Within PBEsol, Al₄SbPAs₂ (Pm) (-3% biaxial strain parallel to (001), zero out-of-plane strain) is found to have a lowest zone-center optical phonon frequency (negative if imaginary) of 38.87 cm-1.
As measured, InTe (tetragonal TlSe-type, I4/mcm) has a band gap of 0.4 eV (77 K, scanning tunnelling spectroscopy). InTe (indium monotelluride) (R3m) was studied in HSE06@PBE, where its computed lowest direct bandgap equals 0.848 eV.